TaPt2Ni (I4/mmm, No. 139) was studied in DFT-r2SCAN, where its density of electronic states g(E) within roughly 0.4 eV on either side of the Fermi level equals 0.463 states/eV per atom. Ti6O (P-31m) was studied in DFT-r2SCAN, where its density of electronic states g(E) within roughly 0.4 eV on either side of the Fermi level equals 0.773 states/eV per atom. ordered Ga0.5In0.5O (R-3m, No. 166) was studied in DFT-r2SCAN, where its calculated energy band gap equals 0.00 eV. Sc4Mn2Fe2Si3Ge (Pm) (4 + 4 superlattice) was studied in DFT-r2SCAN, where its magnetic moment equals 0.97 Bohr magnetons per atom. cubic CaGeO3 perovskite (Pm-3m, No. 221) was studied in DFT (LDA), where its electron effective mass equals 0.23 m₀. Within rev-vdW-DF2, PbSnSSe (Cm, No. 8) (remark: doubtful) is found to have an electron effective mass of 0.22 m₀. ZrTaV2Ge2 (P4mm, No. 99) was studied in MS2, where its density of electronic states g(E) within roughly 0.4 eV on either side of the Fermi level equals 0.451 states/eV per atom. Within revTPSS, Pd5Pt5Ru2 (Pmmm, No. 47) (1/1 SL) is found to have a calculated energy band gap of 0.00 eV. CrB-type VB (Cmcm) was studied in PBEsol+DMFT, where its maximum long-time d-shell magnetic moment in the paramagnetic phase equals 0.088 Bohr magnetons, its largest instantaneous d-shell magnetic moment equals 1.765 Bohr magnetons and its mass enhancement m*/m equals 1.181. Within TM, Cu3In (Pmmn) (remark: doubtful: it includes the strain energy of another functional's geometry) is found to have a heat of formation of -0.03 eV per atom. Within DFT-PBEsol, Mg2Ag3In (P-3m1, No. 164) is found to have an atomic volume of 18.1 Å³ per atom. Within SCAN, NaCuMnSe2 (P3m1) is found to have a magnetic moment of 1.00 Bohr magnetons per atom. Within PET-OMat-S (machine-learned potential), Mg2RuIrZn2 (Cm, No. 8) (2/2 SL) is found to have a bulk modulus B0 of 118 GPa. Within AM05, MoWFe2Pt4 (P4/mmm, No. 123) (1/1 SL) (remark: doubtful: it includes the strain energy of another functional's geometry) is found to have a heat of formation of -0.25 eV per atom. Within DFT-HSE06, HfTiWAl2Ga (Cm, No. 8) (1/1 SL) is found to have an atomic volume of 16.7 Å³ per atom. Zr3Ta3AlIr (R32, No. 155) (2/2 SL) was studied in MACE-MPA-0 (machine-learned potential), where its shear modulus (VRH average) equals 54.01 GPa, its polycrystalline Young's modulus (Hill) equals 144.8 GPa, its c11 equals 221.0 GPa, its c12 equals 110.4 GPa, its c13 equals 126.2 GPa and its c33 equals 198.3 GPa. Within SevenNet-l3i5 (machine-learned potential), CoIr2PdSi4 (Pm, No. 6) is found to have a Debye temperature ΘD from the average sound velocity of 291.5 K. TaTi (P4/nmm) (4 + 4 superlattice) was studied in MS-B86bl, where its calculated energy band gap equals 0.00 eV. Experiment gives Fe3Si (Fm-3m) a volume of 11.24 Å³/atom (diffraction). Fe3Si (Pm-3n) was studied in DFT-HSE06 (remark: doubtful), where its atomic volume equals 12.2 Å³ per atom. Nb6GeSb (Pm-3, No. 200) (1/1 SL) was studied in DFT-PBEsol, where its density of electronic states g(E) within roughly 0.4 eV on either side of the Fermi level equals 1.003 states/eV per atom, its shear modulus (VRH average) equals 70.48 GPa, its polycrystalline Young's modulus (Hill) equals 187.8 GPa, its Γ-point frequency of the computational cell's topmost phonon branch equals 217.2 cm^-1, its polycrystalline Poisson's ratio ν (Hill average) equals 0.333 and its vL (polycrystal) equals 5.586 km/s. Within HISS, PuRh3B2 (P6/mmm) is found to have a magnetic moment of 0.98 Bohr magnetons per atom. Within r2SCAN+rVV10, HfTiRhAu3 (P4mm, No. 99) (2/2 SL) is found to have a calculated energy band gap of 0.00 eV. Ni6CuAu (P2/c, No. 13) (2/2 SL) was studied in DFT-PBEsol, where its density of electronic states g(E) within roughly 0.4 eV on either side of the Fermi level equals 1.409 states/eV per atom and its spin polarization P close to the Fermi level equals -55.24 %. Within PET-OMAD-S (machine-learned potential), Al2SbAs (P-6m2) (3 + 3 superlattice) is found to have a shear modulus (VRH average) of 25.38 GPa, a polycrystalline Young's modulus (Hill) of 67.96 GPa, a polycrystalline Poisson's ratio ν (Hill average) of 0.339, a vL (polycrystal) of 4.527 km/s, a vt (polycrystal) of 2.234 km/s and a Debye temperature ΘD from the average sound velocity of 273.0 K. CaAsH (R3m) was studied in DFT-PBEsol, where its atomic volume equals 18.3 Å³ per atom. ZnPd3 (P63/mmc) was studied in DFT-PBEsol, where its calculated energy band gap equals 0.00 eV. Within DFT-r2SCAN, ordered Mo0.5W0.5V4 (P4/n, No. 85) (2/2 SL) is found to have a heat of formation of -0.05 eV per atom. LaLuO3 (P2/m, No. 10) (1/1 SL) was studied in TPSS, where its electron effective mass equals 0.47 m₀. Within DFT-HSE06, ZnSnAsP (P-4) (2 + 2 superlattice) is found to have a heat of formation of -0.26 eV per atom. Within DFT-HSE06, LiIr2Si (Fm-3m, No. 225) is found to have a calculated energy band gap of 0.00 eV. Within DFT-PBEsol, tetragonal YNbO4 (I4_1/a, No. 88) is found to have an onset energy of strong light absorption (abs. coeff. 10/μm) of 4.269 eV, a reflectance at 589 nm of 16.90 %, a n at 589 nm of 2.396, an extinction coefficient at 589 nm of 0.000 and a n at 193 nm of 2.603. MoWPt2Pd2 (Pmm2, No. 25) (2/2 SL) was studied in DFT-r2SCAN, where its ρ equals 16.26 g cm⁻³, its mean nearest-neighbour (NN) spacing equals 2.727 Å, its unit-cell edge length a equals 2.766 Å, its lattice parameter b equals 3.948 Å, its unit-cell parameter c equals 16.51 Å and its average distance d_avg from Mo to the 12 nearest atoms equals 2.768 Å.